Calculated properties

- AlGa$_{2}$Ni$_{3}$ in P6/mmm: r²SCAN volume 13.8 Å³ per atom
- Nd$_{8}$BiO$_{32}$As$_{7}$ in P1: r²SCAN volume 13.6 Å³ per atom
- CoF2 in P42/mnm: r2SCAN+U volume 11.7 Å³ per atom [observed: volume 11.69 Å³/atom (diffraction)]
- Li2BiNbO6 in R3: r2SCANh volume 10.9 Å³ per atom
- K2TaVN4 in Pbca: r²SCAN volume 17.0 Å³ per atom
- Cu$_{2}$GeO$_{3}$ in Cc: HSE06 volume 12.9 Å³ per atom
- K2Ba2Zr2Nb10O17F2 in I4/mmm: r²SCAN volume 13.9 Å³ per atom
- Zn$_{15}$Mg$_{16}$SrTe$_{32}$ in P$\bar{4}$2m: HSEsol volume 31.1 Å³ per atom
- WMgSiO$_{6}$ in P312: r²SCAN volume 9.3 Å³ per atom
- Zr8Pd9Sn7 in F-43m: r²SCAN volume 21.3 Å³ per atom
- CrNb₂O₁₀Si in P4̄: r2SCAN+rVV10 volume 12.3 Å³ per atom
- Al$_{3}$BaLiN$_{4}$ in P$\bar{1}$: HSE06 volume 12.0 Å³ per atom
- Hf$_{3}$Sc$_{5}$ in P$\bar{6}$m2: GGA-PBEsol volume 22.5 Å³ per atom
- OsSc$_{2}$CsS$_{2}$ in P$\bar{3}$m1: r²SCAN volume 22.6 Å³ per atom
- SrRuO3 in R-3: r²SCAN volume 13.7 Å³ per atom [observed: SrRuO3 (Pnma): volume 12.08 Å³/atom (diffraction)]
- ZnSr$_{3}$Te$_{4}$ in P$\bar{4}$2$_{1}$c: HSE06 volume 33.2 Å³ per atom